First-principles data

Within DFT (PBEsol), tetragonal Pb2 Se1 Te1 (P4/mmm, tetragonal) is found to have a volume of 28 A^3/atom.
orthorhombic F3 P1 (Ama2, orthorhombic) (P = 4 GPa) was studied in rev-vdW-DF2, where its volume equals 13 A^3/atom.
Within PET-OMAD-S (machine-learned potential), monoclinic I6 K2 Rb1 Tl3 (C2/m, monoclinic) is found to have a volume of 43 A^3/atom.
Within SG4, rhombohedral Al4 As4 Se1 Zn1 (R3m, rhombohedral) is found to have a volume of 23 A^3/atom.
monoclinic Mg1 O3 Sn2 (C2/m, monoclinic) was studied in PET-MAD-S 1.6+D3(BJ) (machine-learned potential), where its volume equals 17 A^3/atom.
Within DFT (PBEsol), Co2B (I4/mcm) (-1.2% biaxial strain in the (001) plane) is found to have a volume of 8 A^3/atom. As measured, unstrained Co2B (I4/mcm) has a volume of 8.85 Å³/atom (diffraction).
trigonal Co8 Ir1 Rh1 (P3m1, trigonal) was studied in SevenNet-0 (machine-learned potential), where its volume equals 12 A^3/atom.
monoclinic Ge1 Mg1 Se4 Sn2 (Pm, monoclinic) was studied in rVV10, where its volume equals 27 A^3/atom.
Within OFR2, V2Pt6B (Fm-3m) is found to have a volume of 14 A^3/atom.
Within r2SCAN meta-GGA, CsVCl6 (F-43m) is found to have a volume of 33 A^3/atom.
Au4Cu3In (I4/mmm) was studied in PET-OMAD-S (machine-learned potential), where its volume equals 15 A^3/atom.
Within r2SCAN meta-GGA, Ni3GeS4 (Pmm2) is found to have a volume of 17 A^3/atom.
Within MACE-MPA-0 (machine-learned potential), tetragonal Cd2 Se1 Te3 Zn2 (P-4m2, tetragonal) is found to have a volume of 31 A^3/atom.
Within DFT-LDA, monoclinic Mg1 Pb3 Sr2 (Cm, monoclinic) is found to have a volume of 31 A^3/atom.
tetragonal Br1 N1 U1 (P4/nmm, tetragonal) was studied in r²SCAN+D3(BJ), where its volume equals 21 A^3/atom. In the lab, it shows a volume of 20.61 Å³/atom (diffraction).
Within DFT (PBEsol), monoclinic Cu1 Ru1 Sr2 Zn6 (C2/m, monoclinic) ((001) in-plane biaxial strain of +3%) is found to have a volume of 21 A^3/atom.